First-principles data

According to LDA, Rb4AuBr3 (Cmmm) has a theoretical bandgap energy of 3.38 eV. At the r2SCANh level, trigonal YKSe₂ (yttrium potassium selenide) (P-3m1) (on the lattice of YAgSe2) shows a theoretical bandgap energy of 2.68 eV. According to PBEsol, LiNbO3-type MgTiO3 (R3c) (-1% biaxial strain in the (10-10) plane) has a theoretical bandgap energy of 3.47 eV. When unstrained MgTiO3 (geikielite, R-3) is measured, the band gap is 3.7 eV. At the r2SCAN+D3(BJ) level, rhombohedral LiCuHfBr₆ (lithium copper hafnium bromide) (R3) (+0.75% shear strain between [1-100] and [0001]) shows a theoretical bandgap energy of 2.09 eV. According to HSEsol, orthorhombic GaAl₂N₃ (gallium aluminum nitride) (Immm) (+0.75% biaxial strain in the (010) plane) has a theoretical bandgap energy of 4.00 eV. As measured, GaAl2N3 (alloy, P63mc) has a band gap of 4.87 eV (film, optical transmittance and reflectance). At the evGW@r2SCAN level, hexagonal AuAlS₂ (gold aluminum sulfide) (P6₃/mmc) shows a theoretical bandgap energy of 2.80 eV. At the HSE06 level, monoclinic Ba₂SnGeO₆ (P2₁) shows a theoretical bandgap energy of 4.48 eV. According to vdW-DF-cx, cubic Nb₃WO₈ (niobium tungsten oxide) (Pm-3m) (+1.6% uniaxial strain along [111]) has a theoretical bandgap energy of 0.00 eV.